r2SCAN+D4 predicts that monoclinic GeSiSe<sub>3</sub> in P2<sub>1</sub>/c, No. 14 has a volume of 25.8 Å³ per atom.
r2SCAN+rVV10 gives monoclinic Ac<sub>3</sub>SnSe<sub>2</sub> in C2/c, No. 15 a volume of 34.3 Å³ per atom.
HSE06+D3 gives Ga2SbP in I-42d a volume of 23.3 Å³ per atom.
HSE06+D3 gives triclinic CuIn<sub>3</sub>Se<sub>5</sub> in P1, No. 1 a volume of 25.8 Å³ per atom.
r2SCAN+rVV10 gives CdSb-type ZnAs a volume of 19.1 Å³ per atom. Experimentally, it has a volume of 19.46 Å³/atom (100 K, diffraction).
r2SCAN gives orthorhombic KLaTa<sub>2</sub>O<sub>7</sub> in Amm2, No. 38 a volume of 15.2 Å³ per atom.
r2SCAN gives TiNi6Cu in P4/mmm a volume of 11.1 Å³ per atom.
r2SCAN predicts that SbO(PO4) in C2/c has a volume of 12.5 Å³ per atom. When SbO(PO4) (C2/c) is measured, the volume is 12.35 Å³/atom (diffraction).
r2SCAN gives tetragonal MnAu<sub>2</sub> in I4/mmm, No. 139 a volume of 16.8 Å³ per atom.
r2SCAN gives tetragonal TbCuAs<sub>2</sub> in P4/nmm, No. 129 a volume of 18.7 Å³ per atom. As measured, it has a volume of 18.83 Å³/atom (293 K, diffraction).
r2SCAN+rVV10 gives cubic Rb<sub>2</sub>Sn<sub>2</sub>O<sub>3</sub> in I2<sub>1</sub>3, No. 199 a volume of 22.5 Å³ per atom. Measurements on Rb2Sn2O3 (R-3m) find a volume of 23.07 Å³/atom (diffraction).
r2SCAN+U gives O3-NaTiO<sub>2</sub> a volume of 11.0 Å³ per atom.
r2SCAN+rVV10 predicts that cubic Li<sub>2</sub>O in Fm-3m, No. 225 has a volume of 7.9 Å³ per atom. Experiment gives Li2O (Fm-3m) a volume of 8.22 Å³/atom (diffraction).
r2SCAN predicts that monoclinic GeAsN<sub>3</sub> in P2<sub>1</sub>, No. 4 has a volume of 13.3 Å³ per atom.
r2SCAN predicts that orthorhombic MgZr<sub>2</sub>O<sub>5</sub> in Cmcm, No. 63 has a volume of 13.5 Å³ per atom.
r2SCAN predicts that Zn3WN4 in Pmn21 has a volume of 12.2 Å³ per atom.
r2SCAN+rVV10 predicts that orthorhombic Sr<sub>4</sub>Pt in Cmce, No. 64 has a volume of 45.1 Å³ per atom.
r2SCAN predicts that cubic V<sub>6</sub>RhSi in Pm-3, No. 200 has a volume of 13.1 Å³ per atom.
PBEsol gives SrZnBi2 in I4/mmm a volume of 28.4 Å³ per atom.
r2SCAN predicts that NdAuGa3 in I4mm has a volume of 19.9 Å³ per atom.
HSEsol gives BaRh2Si9 in C2/c a volume of 16.8 Å³ per atom.
r2SCAN predicts that Sc4O4SeS2 in Pc has a volume of 14.6 Å³ per atom.
r2SCAN predicts that WRu4Ga3 in Im-3m has a volume of 13.8 Å³ per atom.
HSEsol gives Mg2Hg2TeSe3 in C2 a volume of 28.5 Å³ per atom.
r2SCAN gives BiReO4 in Cmcm a volume of 13.3 Å³ per atom. As measured, BiReO4 (Cmcm) has a volume of 13.20 Å³/atom (diffraction).
r2SCAN gives hexagonal ScFeGe in P-62m, No. 189 a volume of 16.4 Å³ per atom.
r2SCAN gives tetragonal Sc<sub>2</sub>CoZn in P4/mmm, No. 123 a volume of 17.1 Å³ per atom.
r2SCAN gives orthorhombic U<sub>2</sub>Tc in Cmmm, No. 65 a volume of 18.8 Å³ per atom.
r2SCAN gives hexagonal CaCu<sub>2</sub>Al<sub>3</sub> in P6/mmm, No. 191 a volume of 16.9 Å³ per atom.
r2SCAN+rVV10 predicts that monoclinic Hg<sub>2</sub>CdS<sub>3</sub> in Cc, No. 9 has a volume of 25.4 Å³ per atom.
r2SCAN predicts that rhombohedral Mg<sub>2</sub>Zn<sub>17</sub> in R-3m, No. 166 has a volume of 15.2 Å³ per atom.
HSEsol gives rhombohedral In<sub>2</sub>TeSe in R3m, No. 160 a volume of 32.3 Å³ per atom.